Calculated properties

crystal  space group  case  theory  remark  result  experiment
trigonal In2Ga2PSb3(11-20) slab  No. 156  film 10.8 angstroms in thickness  HSE06 hybrid DFT  -  IP 5.0 eV  -
tetragonal SrPtGa3  No. 107  -  PET-OMat-S (machine-learned potential)  -  cell volume per atom 21 Å³ per atom  -
orthorhombic Ti4GaN2  No. 63  oxygen substituting for nitrogen, dopant: O, 25%  HSE06 hybrid DFT  -  average DOS within approximately ±0.4 eV of the Fermi level 0.348 states/eV per atom  -
Ti5Ir6Zn  Immm  (001) surface, 12.3 Å film  HSE12s  -  average DOS within approximately ±0.2 eV of the Fermi level 0.578 states/eV per atom  -
Cd2ZnSe3  Cmc21  (110) surface, 8.2 Å film  DFT (PBEsol)  -  calculated minimum vertical band gap 1.671 eV  bulk Cd2ZnSe3 (alloy, P63mc): band gap = 1.99 eV (295 K, photoluminescence)
IrGa4Al  I4/mcm  -  r2SCAN meta-GGA  -  bulk modulus 111 GPa  -
monoclinic Ga2AlBAs4  No. 8  neutral aluminum on the boron site, 48-site supercell  PBE0  -  calculated widest gap in the density of states around E_F 2.199 eV; calculated E_gap (HOMO-LUMO) 2.199 eV  -
triclinic AgAu3Hg4S4  No. 2  -  r2SCAN meta-GGA  -  Debye characteristic temperature from elastic data 90.79 K  -
tetragonal KAg2SbSe4  No. 121  -  DFT (PBEsol)  -  E_form -0.3 eV atom⁻¹  -
BaRh2In  P63/mmc  -  HSE06 hybrid DFT  -  calculated bandgap 0.0 eV  -
trigonal Pt3TeSSe4  No. 156  neutral tellurium on the selenium site (site 4 of 4), vs. pure elements, 36 atoms/cell  r²SCAN+D3(BJ)  -  formation energy 0.0 eV  -
monoclinic Cd2Hg2ZnSe2S3  No. 8  -  HSE06 hybrid DFT  -  ρ 6.083 g/cm³; average nearest-neighbor distance 2.503 Å; lattice parameter a 13.86 Å; cell length b 4.164 Å; c lattice constant 10.27 Å; β angle of the conventional unit cell 119.4 °  -
TiSnS3Se  P3m1  neutral Ti vacancy (next to 3 S and 3 Se), 36-atom cell, from the pure elements  SevenNet-l3i5+D3(BJ) (machine-learned potential)  doubtful  formation energy 5.0 eV  -
orthorhombic Mg2Cd2ZnS5(100) slab  No. 44  film 6.0 angstroms in thickness  HSE06 hybrid DFT  -  surface energy γ 0.5 J/m²  -
hexagonal WRu5(10-10) slab  No. 189  film 16.3 angstroms in thickness  r2SCAN meta-GGA  -  average nearest-neighbor distance 2.634 Å; film thickness measured between the outermost atomic centers 14.87 Å; minimum interatomic distance 2.561 Å  -
monoclinic In2AlAs2Sb  No. 8  -  PET-OMAD-S (machine-learned potential)  -  E_form -0.2 eV atom⁻¹  -
tetragonal IrPdZnSn(100) slab  No. 119  film 6.2 angstroms in thickness  HSE06 hybrid DFT  -  calculated bandgap 0.0 eV  -
monoclinic BaN6(010) slab  No. 11  film 10.8 angstroms in thickness  r2SCAN meta-GGA  -  electron affinity χ 1.2 eV  -
orthorhombic YAlO3  -  hydrogen substituting for oxygen (5-fold site), dopant: H, 4.17%  DFT-LDA  -  total spin magnetic moment of the cell 1 Bohr magnetons; max. atomic spin moment m_s 0.194 Bohr magnetons  -
Ti2Ir2In  P4/mbm  neutral In-on-Ir antisite, 40-atom cell, from the pure elements  r2SCAN meta-GGA  -  formation energy 1.5 eV  -
tetragonal Be2SnSiSb4  No. 82  -  PET-MAD-S 1.6 (machine-learned potential)  -  VRH shear modulus G 34.97 GPa; modulus of elasticity (Hill average) 86.80 GPa; elastic constant C11 88.42 GPa; elastic constant C12 39.58 GPa; elastic constant C13 39.07 GPa; elastic constant C33 90.38 GPa  -
rhombohedral CdPbO3  No. 148  -  LAK  -  CBM effective mass 0.14 m_e  -
hexagonal YAlSi  No. 189  -  r2SCAN meta-GGA  -  average DOS within approximately ±0.2 eV of the Fermi level 0.297 states/eV per atom  -
monoclinic BaTiO3(001) slab  No. 11  film 18.9 angstroms in thickness  r2SCAN meta-GGA  -  surface energy γ 0.4 J/m²  -